Simulation summary

Calculations on the reaction [C8H10O2Si]H* + RuO4 → [C8H10O2Si]ORuO2(OH)* at a full inhibitor layer of trimethoxy(phenyl)silane (bound by SiPh(OMe)3 + H* → SiC8H11O2* + CH4O; 2.1 per nm²), less one molecule per cell, on amorphous SiO$_{2}$ with 4.1 OH/nm² (1.45 nm² supercell) with r²SCAN+rVV10 (remark: not checked against measurements; a lower path may exist; one patch of a glass that a learned potential made; the reference layer relaxed to a lower form; the slab has a lower form) yield a transition-state energy (relative to the separated reactants) of 0.51 eV and an activation barrier (from the adsorbed state) of 1.11 eV.
With LAK ΔSCF on r²SCAN geometries, we obtain for an O atom (of a hydroxyl; neighbours Ga at 1.88 Å (which has 4 O), In at 2.15 Å (5 O); H at 0.993 Å; 0.99 Å from the defect) at an O vacancy holding two H (charge +2; as one H on metal and a hydroxyl; the missing O was bonded to 2 In and 2 Zn; nearest metals Zn at 1.9 Å, Zn at 2.0 Å, In at 2.3 Å, In at 2.7 Å and Ga at 3.5 Å) in low-density amorphous structure of InGaZnO$_{4}$ at 5.24 grams per cubic centimetre (remark: a learned potential made the glass; without the cell's charged background, about 0.2 eV higher per unit of positive charge) a core-level O 1s binding-energy shift (relative to its element's mean in the defect-free film) of 1.22 eV.
With RPBE ΔSCF on r²SCAN+rVV10 geometries, we obtain for a surface Ru atom (bonded to 9 Ru, and to C and Ru of the adsorbate; 0.1 Å above the adsorbate-free surface's top heavy atom; one of 2 alike) beside intact adsorbed RuCp2 on bare Ru(0001) (coverage 0.99 per nm²) (remark: its lab check passed, but had no case like this; partly dissociated, with a bond stretched by over 18%; at best metastable, as a reacted form is lower) a core-level Ru 3d5/2 binding energy (from the Fermi level, calibrated to one measured line) of 279.79 eV and a core-level Ru 3d5/2 binding-energy shift (relative to the substrate's own line) of -0.20 eV.
Calculations on a shorted capacitor of polar (Pca21) Hf0.5Zr0.5O2 (111) between Ru(0001) electrodes (6 cation planes thick, ordered alloy, hcp Ru strained to fit the film, abrupt single-domain model, polarization counted from cubic fluorite, with 1/2 F added for each outermost cation at its top interface, polarized toward the top interface) with PBEsol with a finer k-mesh on r²SCAN+rVV10 geometries (remark: not checked against measurements; includes any change in the interface's reconstruction) yield an energy change from the stoichiometric interface (relative to F2 at 0 K, uncorrected) of -3.50 eV per F added.
With HSE06-D3(BJ) on r²SCAN+rVV10 geometries, we obtain for a 0°-aligned SnSe$_{2}$-on-GaSe heterobilayer in the AbbA CaB registry (stacking sequence read from the bottom up, capital letters denote anions, lattice-matched by strain) (remark: not checked against measurements) an electrostatic potential step (vacuum above minus below) of 0.2 mV.
With transition-state theory on rev-vdW-DF2//r²SCAN+rVV10, we obtain for the reaction Hacac → acac* + H* (by O-H scission, opening one of the surface's Si-N bonds; Hacac = acetylacetone (enol)) on β-Si$_{3}$N$_{4}$(0001) with mixed OH/NH termination (6.0 and 6.0 groups per nm², respectively) (10 Pa gas pressure, 1.50 nm² cell) (remark: this method missed its lab check on sticking probabilities; the product can fall back, so it assumes a further step that takes 1 s; the slab has a lower form; with estimated vibrations) a log10 of the net rate per site in s⁻¹, ignoring competing reactions (150 °C) of -26.0, a log10 of the net rate per site in s⁻¹, ignoring competing reactions (250 °C) of -23.8, a log10 of the net rate per site in s⁻¹, ignoring competing reactions (350 °C) of -22.3 and a log10 of the net rate per site in s⁻¹, ignoring competing reactions (450 °C) of -21.2.
With HSE06 hybrid DFT, we obtain for the $\mathrm{H_{i}}$ defect in wurtzite BeO (P6$_{3}$mc) (remark: the host's gap may be too narrow) a transition level above valence band (+1/-1) of 5.50 eV and a transition level below conduction band (+1/-1) of 4.06 eV.
Calculations on the reaction Al(iPr-amd)* → Al* + iPr-amd* on Cu(111) (iPr-amd: N,N'-diisopropylacetamidinate) with optB88-vdW//rev-vdW-DF2 (remark: the same calculation in rev-vdW-DF2 missed its lab check) yield an activation barrier from the adsorbed reactant of 1.92 eV.
Calculations on an O atom (bonded to 2 Ga and 1 Zn at 1.84 to 1.98 Å) in a-In–Ga–Zn–O with cation ratio In:Ga:Zn = 1:3:2 (quenched structure 4, no defects) with r²SCAN with semicore states (remark: such values missed their lab check; a learned potential made the glass) yield a quadrupole coupling C_Q of ¹⁷O of 5.99 MHz.
With ωB97M-V//ωB97X-D3(BJ), we obtain for the gas-phase dissociative ionization e⁻ + SiMe3(Me-amd) → SiMe3⁺ + Me-amd + 2 e⁻ (Me-amd: N,N'-dimethylacetamidinato) (remark: not checked against measurements) a thermochemical threshold energy at 0 K of 10.24 eV.
Calculations on the $\mathrm{Ga_{N}}$ defect in hexagonal GaN (charge +3, spin 1/2, about Cs symmetry, nucleus: Ga with 2 N at 2.13 Å and 3 Ga at 2.38 to 2.39 Å, part of the defect and with the most spin) with PBEsol on HSE06 geometries (remark: this charge is never the stable one) yield a net spin on the atom (in its Voronoi cell) of 0.292 electrons.
Calculations on the $\mathrm{In_{Zn}}$–$\mathrm{V_{Zn}}$ center in wurtzite ZnO (charge +1, spin 1, about Cs symmetry, nucleus: Zn with 4 O at 1.94 to 2.00 Å, 2.0 Å from the atom with the most spin, mean of 2 alike, the lower in isotropic coupling's size of 2 such) with PBEsol on HSE06 geometries (remark: the isotropic part lacks core polarization) yield an isotropic ⁶⁷Zn hyperfine coupling a of -7.91 MHz and an axial ⁶⁷Zn hyperfine coupling b (A∥ = a + 2b) of -0.97 MHz.
Calculations on wurtzite-structure AlN containing 16.7 at.% magnesium and 16.7 at.% titanium relative to total cations ((0001) film, +2% biaxial strain, one Al$_{32}$Mg$_{8}$Ti$_{8}$N$_{48}$ SQS) with r2SCAN meta-GGA (remark: the same calculation in r2SCAN+rVV10 missed its lab check) yield an optical permittivity perpendicular to c of 4.99 and an optical permittivity along c of 5.31.
With HSE06 hybrid DFT, we obtain for Y$_{2}$Al (Pnma) (r²SCAN meta-GGA geometry, axes labelled c, a, b from longest to shortest) a product ρλ of resistivity and mean free path (constant mean free path, along a) of 23.4 ×10⁻¹⁶ Ω m², a product ρλ of resistivity and mean free path (constant mean free path, along b) of 31.3 ×10⁻¹⁶ Ω m², a product ρλ of resistivity and mean free path (constant mean free path, along c) of 24.1 ×10⁻¹⁶ Ω m² and a product ρλ of resistivity and mean free path (constant mean free path, from the conductivity's mean over directions) of 25.9 ×10⁻¹⁶ Ω m².
With PBE0-D3(BJ)//ωB97X-D3(BJ), we obtain for the gas-phase formation of Ti(SiCl$_{3}$)F$_{3}$ and SiCl$_{3}$F from TiF$_{4}$ and Si$_{2}$Cl$_{6}$ by silylation (remark: not checked against measurements; a far lower saddle may exist) an activation enthalpy at 298 K (from separated reactants, singlet path) of 191.8 kJ/mol.
With HSE06 on r²SCAN geometries, we obtain for an O atom (bonded to 2 Ga and 2 Zn at 1.89 to 2.05 Å) in a-In–Ga–Zn–O with cation ratio In:Ga:Zn = 2:1:1 (quenched structure 4, no defects) (remark: such values missed their lab check; a learned potential made the glass; the sign means little, as η is near 1) a quadrupole coupling C_Q of ¹⁷O of -2.82 MHz.
With r2SCAN meta-GGA, we obtain for Br on O's site in MgO (Fm-3m) a Bader charge of the Br atom (defect charge +1) of -0.92 e.
With r²SCAN+rVV10//rev-vdW-DF2, we obtain for TiCpCl3 adsorbed on Si-terminated C49-TiSi2(021) (axes a < c < b) (remark: the same calculation in rev-vdW-DF2 missed its lab check on binding energies) a harmonic free energy of adsorption at 10 Pa (200 °C) of 0.58 eV, a harmonic free energy of adsorption at 10 Pa (300 °C) of 0.85 eV and a harmonic free energy of adsorption at 10 Pa (400 °C) of 1.11 eV.
With rev-vdW-DF2, we obtain for Al(N(CH3)2) adsorbed on W(110) a net Bader charge on the adsorbate of 0.28 e, a work function change on adsorption (one adsorbate per 1.14 nm²) of -0.80 eV and a highest harmonic wavenumber of the adsorbate of 2986 cm-1.
Calculations on 4H-SiC (space group P6₃mc) in which Ga replaces 6.25% of the C atoms (3.0×10²¹ cm⁻³) (ordered neutral h-site dopants, 4 Si neighbors, undoped-host lattice (r2SCAN), site sym. 3m, w/o SOC) with HSE06 on r²SCAN geometries (remark: not checked against measurements; another form is close in energy, and other methods may prefer it; the valence band edge is ill-defined) yield a calculated mean energy of the lowest minority-spin Ga p level in the gap (above the valence band edge) of 0.31 eV, a calculated bottom of the lowest minority-spin Ga p level in the gap (above the valence band edge) of -0.080 eV, a calculated top of the lowest minority-spin Ga p level in the gap (above the valence band edge) of 0.56 eV, a filling of the lowest minority-spin Ga p level in the gap of 100 % and a share on Ga of the lowest minority-spin Ga p level in the gap of 30 %.
Calculations on the O-loss channel forming RuO(OH)$_{2}$⁻ in DEA to gaseous RuO$_{2}$(OH)$_{2}$ with CCSD(T)//ωB97X-D3(BJ) (remark: not checked against measurements; some of this molecule's thresholds have a large triples correction) yield a thermochemical threshold energy at 0 K of 2.19 eV.
Calculations on L1₁-ordered PtCu with TASK (remark: not checked against measurements) yield a product ρλ of resistivity and mean free path (constant mean free path, along a) of 6.69 ×10⁻¹⁶ Ω m², a product ρλ of resistivity and mean free path (constant mean free path, along c) of 15.9 ×10⁻¹⁶ Ω m² and a product ρλ of resistivity and mean free path (constant mean free path, averaged over directions) of 8.29 ×10⁻¹⁶ Ω m².
Calculations on a free-standing (011) film of 8 cation layers cut from polar orthorhombic (Pca21) HfO2 (polar axis c, with 4 H2O taken up on each face per 37 Å² cell) with r²SCAN+rVV10 (remark: not checked against measurements) yield a change from the bulk in the spacing between cation layers 1 and 2 (counted from the polarization's positive face) of -9.0 %, a change from the bulk in the spacing between cation layers 2 and 3 (counted from the polarization's positive face) of 4.0 %, a change from the bulk in the spacing between cation layers 3 and 4 (counted from the polarization's positive face) of 0.3 %, a change from the bulk in the spacing between cation layers 4 and 5 (counted from the polarization's positive face) of 1.4 %, a change from the bulk in the spacing between cation layers 5 and 6 (counted from the polarization's positive face) of 0.6 % and a change from the bulk in the spacing between cation layers 6 and 7 (counted from the polarization's positive face) of -0.6 %.
Calculations on H$_{2}$O* → OH* + H* on Cp-precovered Mo(110) (2.3 Cp/nm²) (surface cell area 1.75 nm²) with optB88-vdW//rev-vdW-DF2 (remark: the same calculation in rev-vdW-DF2 missed its lab check on clean surfaces' barriers; any barrier to entering the layer is left out) yield an energy of the transition state relative to the gas-phase reactant of -0.26 eV.
Calculations on the gas-phase dissociative ionization e⁻ + GeHEt → GeH⁺ + C2H5 + 2 e⁻ with ωB97M-V//ωB97X-D3(BJ) (remark: not checked against measurements) yield a thermochemical threshold energy at 0 K of 10.20 eV.
With r²SCAN-D4//ωB97X-D3(BJ), we obtain for the gas-phase ion-pair formation e⁻ + Hdmae → dmae⁺ (rearranged) + H⁻ + e⁻ (parent molecule: 2-dimethylaminoethanol, dmae: 2-dimethylaminoethoxyl radical) (remark: not checked against measurements) a thermochemical threshold energy at 0 K of 8.56 eV.
With r²SCAN+rVV10, we obtain for the reaction 1/2 S2(g) → S(surface) on S/Ir(111) with 3.9 S atoms nm⁻² adsorbed on the originally clean surface (0.76 nm² surface cell) (remark: this method missed its lab check) a mean reaction energy (from zero up to this coverage) of -3.27 eV and a mean reaction energy (from 1.3 per nm² up to this coverage) of -3.23 eV.
With RPBE on r²SCAN+rVV10 geometries, we obtain for a shorted capacitor of tetragonal (P4mm) PbTiO3 (001) between Co-ended CoAl(001) electrodes (17 cation planes thick, ending in PbO, CsCl-type CoAl strained to fit the film, abrupt single-domain model) (remark: the same calculation in HSE06 missed its lab check; sensitive to spin; carriers spilled into the film in r2SCAN+rVV10, so barriers and fields reflect a pinned band edge, not the interface) an electron barrier (interface that the polarization points away from) of 0.57 eV, an electron barrier (interface that the polarization points toward) of -0.18 eV, a hole barrier (interface that the polarization points away from) of 1.19 eV and a hole barrier (interface that the polarization points toward) of 1.94 eV.
Calculations on alpha-B (R-3m) with rev-vdW-DF2 yield a volume of 7.2 Å³/atom. In the lab, it shows a volume of 7.32 Å³/atom (diffraction).
With r²SCAN ΔSCF, we obtain for an In atom (neighbours O at 2.03, 2.08, 2.13 and 2.14 Å; nearest metal Zn at 2.94 Å; 2.15 Å from the defect) at an O vacancy (charge +2; the missing O was bonded to 4 In; nearest metals In at 2.1 Å, In at 2.2 Å, In at 2.4 Å, In at 2.8 Å and Zn at 3.0 Å) in amorphous In-Zn oxide (In:Zn = 1:2) (remark: not checked against measurements; a learned potential made the glass; includes a lasting rearrangement of the glass; without the cell's charged background, about 0.2 eV higher per unit of positive charge) a core-level In 3d binding-energy shift (relative to its element's mean in the defect-free film) of 0.52 eV.
Calculations on atomic F adsorbed on bare bixbyite In2O3(111) (at an adsorbate coverage of 0.56 per square nanometre) with r²SCAN+rVV10 yield a shortest bond from adsorbate F to surface In of 2.22 Å.
With RPBE, we obtain for the $\mathrm{Ir_{Al}}$ defect in theta-CuAl$_{2}$ (I4/mcm) (remark: not checked against measurements) a lowest principal value of the elastic dipole (positive if it expands the crystal) of -7.7 eV, a middle principal value of the elastic dipole (positive if it expands the crystal) of -1.5 eV and a highest principal value of the elastic dipole (positive if it expands the crystal) of -0.3 eV.